DFT results

Compound  Space group  Case  Theory  V/N [A^3/atom]  experiment
SnHg3Se2Te2  Fmm2  -  PBEsol  26  -
LiAg2AsTeSe3  #1  -  PET-OMAD-S (machine-learned potential)  24  -
AgNiTe  #129  -  HSE06  18  -
SnHgAg2STe3  #8  pressure: 8 GPa  PBEsol  24  -
GaNb2SnSb2  #115  -  mBEEF  20  -
Ca6InGaO2  Fm-3m  at 2 GPa  MACE-MPA-0 (machine-learned potential)  22  -
VIr3  Pm-3m  at 9 GPa  PBEsol  13  VIr3 (Pm-3m) at ambient pressure: volume 13.85 Å³/atom (diffraction)
InAs  P42/mnm  -  PBEsol  30  InAs (F-43m): volume 27.79 Å³/atom (diffraction)
Mo4RuNb  #156  -  BEEF-vdW  16  -
Ga3AgAs2Se2  #115  biaxially strained by +2.4% in the (110) plane  CAM-B3LYP  25  -
Cu3K2CsAs2  #166  -  HSE06  27  -
Al8LaCa3  #156  -  r2SCAN+SOC  22  -
Zn3Pd2Ti  #99  -  MACE-MPA-0 (machine-learned potential)  15  -
Ta3CN2  #38  -  optB86b-vdW  12  -
RbBaAgVSe4  I-4  -  PET-OMat-S (machine-learned potential)  31  -
zinc(II) oxide (ZnO)  -  -  PET-OMat-S (machine-learned potential)  12  volume 11.90 Å³/atom (293 K, diffraction)
fct PtCo  -  uniaxial strain ∥ [110]: -2.4%  BEEF-vdW  14  unstrained PtCo (P4/mmm): volume 13.34 Å³/atom (diffraction)
AgIrLa2  #123  -  HSE06  25  -
tantalum hemicarbide (Ta2C)  #162  -  PBEsol  14  Ta2C (P-3m1): volume 13.77 Å³/atom (293 K, diffraction)
Hf2GeN4  I-42d  +2.4% uniaxial strain along [001]  HSE06  13  -
GaMnSi  #139  -  BLYP  14  -
Rh3NiRu4P4  #215  -  BEEF-vdW  14  -
PdMoZr2  #123  -  BEEF-vdW  19  -
NbV2C2  R-3m  -  r2SCAN  11  -